Calculated properties

Formula & Symmetry & Case & lab value & Theory & Volume per atom [Å³/atom] \\
\hline
ScTaAg₈ & P4/m & - & - & MACE-MPA-0 (machine-learned potential) & 17.9 \\
TiTaCu₂ & P2/m & - & - & r2SCAN meta-GGA & 14.7 \\
In₅P₃As₂ & I4̄m2 & - & - & DFT-LDA & 25.8 \\
Cd3Se2Te & P3m1 & -1.5% biaxial strain in the (0001) plane & - & rSCAN & 30.4 \\
TiW₂O₈ & P3̄m1 & - & - & PET-OMat-S+D3(BJ) (machine-learned potential) & 16.0 \\
AlBN2 & Pm & at 5 GPa & - & r²SCAN+rVV10 & 9.0 \\
TiPtZn & P4/nmm & - & - & r2SCAN meta-GGA & 15.7 \\
MgCdO₂ & R3m & 4 GPa & - & PET-OMAD-S (machine-learned potential) & 13.5 \\
NaH₃N₃C₃O₃Cl & R3m & -0.75% biaxial strain parallel to (0001) & - & DFT-LDA & 12.3 \\
NaSr2InI4Br2 & P1 & - & - & r2SCAN meta-GGA & 42.4 \\
Nb2AuC & R-3m & - & - & SevenNet-0 (machine-learned potential) & 15.6 \\
zircon lutetium orthovanadate & - & - & volume = 12.80 Å³/atom (298 K, diffraction) & SevenNet-0+D3(BJ) (machine-learned potential) & 12.8 \\
Ag₃PSe₄ & Pmn2₁ & - & - & DFT (PBEsol) & 23.3 \\
La3O2S & P-3m1 & - & - & r2SCAN meta-GGA & 19.7 \\
K2PbGeBr6 & R3 & at 3 GPa & - & r2SCAN meta-GGA & 31.3 \\
SnSi3 & Pmn21 & - & - & r2SCAN meta-GGA & 23.4 \\
Ga₄AlP₅ & I4̄ & - & - & PET-OMAD-S (machine-learned potential) & 20.2 \\
SiSn & P6̄m2 & - & - & DFT-LDA & 26.5 \\
Ti2VC2Si & P-6m2 & - & - & r2SCAN meta-GGA & 11.4 \\
CrIr3 & Pm-3m & +3% uniaxial strain along [111] & - & optB86b-vdW & 14.0 \\
BaHfAs₂O₈ & C2/m & - & - & DFT (PBEsol) & 15.8 \\
AlIn₃AsSb₃ & Pmm2 & - & - & PET-OMAD-S (machine-learned potential) & 31.3 \\
SnGe₃ & R3m & +1.5% biaxial strain parallel to (0001) & - & PET-OMAD-S (machine-learned potential) & 26.3 \\
rubidium hexachloroplumbate (Rb₂PbCl₆) & P3̄m1 & - & Rb2PbCl6 (Fm-3m): volume = 29.43 Å³/atom (diffraction) & HSE06 hybrid DFT & 32.2 \\
CsBi₂F₇ & Cmmm & 5 GPa & - & DFT (PBEsol) & 17.9 \\
Pd₃In & R3̄m & - & - & PET-MAD-S 1.6 (machine-learned potential) & 16.0 \\
In₂AlAs₂Sb & Cm & - & - & TPSSh & 28.6 \\
Au₇Ga & Fm3̄m & - & - & PET-OMat-S (machine-learned potential) & 17.8 \\
TaRu₅Si₄ & P4/mmm & 8 GPa & - & r2SCAN meta-GGA & 12.6 \\
Bi₃AsS₃Te₃ & Pm & - & - & HSE06+D3(BJ) & 26.9 \\
Ba₃NiO₄ & R3̄c & - & - & HSE06 hybrid DFT & 18.4 \\
gallium monoxide (GaO) & P6₃mc & - & - & DFT (PBEsol) & 13.2 \\